We ran hybrid DFT (HSE06) on tetragonal MgCu2SbS4 in I-42m and found that its volume is 21.5 Å³/atom.

When tetragonal KInSe2 in I-4m2 is calculated with rev-vdW-DF2, the volume is 29.4 Å³/atom. Experimentally, KInSe2 (C2/c) has a volume of 31.17 Å³/atom (diffraction).

We ran PET-OMAD-S (machine-learned potential) on cubic HfTa in Fd-3m and found that its volume is 19.2 Å³/atom.

We ran DFT-PBEsol on monoclinic InAl2GaBAs5 in Cm (+3% isotropic strain within the (001) plane) and found that its volume is 22.3 Å³/atom.

We ran SevenNet-l3i5 (machine-learned potential) on monoclinic HfZrTaNbGe2 in C2/c and found that its volume is 18.5 Å³/atom.

We ran PET-MAD-S 1.6 (machine-learned potential) on rhombohedral Hf2ZnN in R-3m and found that its volume is 15.4 Å³/atom.

We ran rVV10 on VF5 in Cc (at 1.5 GPa) (remark: doubtful: two programs disagree under rVV10) and found that its volume is 13.0 Å³/atom. In the lab, VF5 (Pnma) at ambient pressure shows a volume of 14.16 Å³/atom (diffraction).

We ran LAK on cubic ordered Mg0.25Cd0.75Te in P-43m and found that its volume is 36.8 Å³/atom.

We ran r2SCAN+D3(BJ)-ATM on trigonal MoSiGe in P3212 (+0.75% isotropic strain within the (0001) plane) and found that its volume is 14.2 Å³/atom.

We ran DFT (r2SCAN) on cubic IrRhZnGa in F-43m (+1.5% isotropic strain within the (110) plane) and found that its volume is 13.7 Å³/atom.

We ran DFT-PBEsol on rhombohedral Y2VAu3 in R-3m and found that its volume is 19.9 Å³/atom.

We ran HSEsol on rhombohedral Zr3N2 in R-3m (-1.2% strain applied along the [1-100] axis) and found that its volume is 14.0 Å³/atom.

We ran DFT-PBEsol on Ge3SeTe2 in P3m1 and found that its volume is 24.7 Å³/atom.

When hexagonal NbRuSi in P-6m2 (+3% isotropic strain within the (10-10) plane) is calculated with DFT (r2SCAN), the volume is 15.3 Å³/atom.

When trigonal BeZnSeTe in P3m1 (pressurized to 1 GPa) is calculated with PET-OMat-S (machine-learned potential), the volume is 22.8 Å³/atom.

When trigonal Zr5TiN6 in P-3m1 is calculated with DFT-PBEsol, the volume is 11.4 Å³/atom.

We ran PBEsol0 on monoclinic AgBSe2 in C2/c and found that its volume is 21.3 Å³/atom.

We ran PET-OMat-S (machine-learned potential) on NbTiZnIn in P4mm and found that its volume is 17.7 Å³/atom.

When monoclinic In3GaTeSeS2 in Cm is calculated with HSE06+D3(BJ), the volume is 27.4 Å³/atom.

When monoclinic In4N3P in Cm is calculated with DFT (LDA), the volume is 17.4 Å³/atom.

We ran hybrid DFT (HSE06) on orthorhombic In4AlPAs4 in Imm2 (pressurized to 3 GPa) and found that its volume is 25.6 Å³/atom.

When cubic YRhPdZn in F-43m is calculated with DFT (r2SCAN), the volume is 17.0 Å³/atom.

When tetragonal Ca3STe2 in I4/mmm is calculated with DFT-PBEsol, the volume is 28.4 Å³/atom.

When hexagonal Ca3NBi in P63/mmc is calculated with PET-MAD-S 1.6 (machine-learned potential), the volume is 25.2 Å³/atom. In experiments on Ca3NBi (Pm-3m), the volume is 23.36 Å³/atom (diffraction).

When tetragonal Pd2Ag2Zn in I4/mmm is calculated with PET-OMat-S (machine-learned potential), the volume is 15.9 Å³/atom.

When tetragonal CaNi2Ge2 in I4/mmm is calculated with SevenNet-l3i5 (machine-learned potential), the volume is 16.8 Å³/atom.

We ran MACE-MPA-0 (machine-learned potential) on hexagonal BaNi3Zn2 in P6/mmm and found that its volume is 16.9 Å³/atom.

When tetragonal VNbCN in P4/nmm is calculated with BEEF-vdW, the volume is 10.1 Å³/atom.

When NiAs-type aluminum arsenide in P63/mmc is calculated with r2SCAN-L, the volume is 18.1 Å³/atom. Experiment gives AlAs (F-43m) a volume of 22.67 Å³/atom (diffraction).

We ran DFT-PBEsol on Pb3Ge5 in Amm2 and found that its volume is 29.3 Å³/atom.

We ran hybrid DFT (HSE06) on monoclinic Cu2InGaSe2Te2 in C2 and found that its volume is 26.3 Å³/atom.

When orthorhombic ZGP (ZnGeP2) in C222 is calculated with PET-MAD-S 1.6+D3(BJ) (machine-learned potential), the volume is 19.6 Å³/atom. As measured, ZnGeP2 (I-42d) has a volume of 20.05 Å³/atom (diffraction).